First-principles data

With r²SCANh, we obtain for Be2 Cu1 Li3 Se4 (space group I-42m) a theoretical lowest direct bandgap of 2.79 eV and a ρ of 4.14 g/cm^3.
Calculations on Hf4OsIr3 (space group Im-3m) with DFT-r2SCAN yield a ρ of 17.73 g/cm^3, an energy above the lowest-energy combination of other phases of 108 meV atom⁻¹, a cohesive energy per atom of 7.74 eV per atom and a density of states at the Fermi level of 0.88 per eV per atom.
With DFT-r2SCAN, we obtain for Ca1 F7 Tl1 Zr1 (space group Cmcm) an electronic contribution to the dielectric constant from r2SCAN of 2.44.
Calculations on Cu1 Fe2 Na1 S4 (space group Cm) with DFT-r2SCAN yield a ρ of 3.09 g/cm^3, an energy above the lowest-energy combination of other phases of 39 meV atom⁻¹ and a cohesive energy per atom of 3.95 eV per atom.
With HSEsol, we obtain for Au1 K2 Sb1 (space group Cmcm) a theoretical lowest direct bandgap of 1.50 eV, a ρ of 4.98 g/cm^3 and an energy above the lowest-energy combination of other phases of -40 meV atom⁻¹.
With DFT-PBE, we obtain for ceria (CeO2) (space group Fm-3m) (no spin) a mean atomic volume of 13.6 Å^3/atom. Experiment gives CeO2 (Fm-3m) a volume of 13.20 Å³/atom (diffraction).
Calculations on Fe1 Mn1 Sc1 Te3 (space group P-6c2) with DFT-r2SCAN yield a highest magnetic moment on any atom of 4.37 μ_B, a magnetic polarization J of 0.00 T, an unsigned degree of spin polarisation at EF of 0.0 % and an energy advantage of parallel spin alignment over the best alternative arrangement of -62 meV per magnetic atom.
With DFT-r2SCAN, we obtain for B1 Ca1 Ir1 O5 (space group C2/c) a net spin moment of 0.00 μ_B/atom.
With DD-r²SCANH with spin-orbit coupling, we obtain for Bi3 F2 H1 O4 (space group P1) a theoretical bandgap energy of 4.69 eV.
Calculations on Mo1 Se2 Ta1 Te2 (space group P-3m1) with r²SCAN+rVV10 yield a formation enthalpy of -0.62 eV per atom.
With DFT-PBEsol, we obtain for F6 V1 Zr1 (space group Fm-3m) a theoretical lowest direct bandgap of 1.20 eV.
With r²SCAN+rVV10, we obtain for La2ZrN2S2 (space group I4/mmm) a net spin moment of 0.00 μ_B/atom.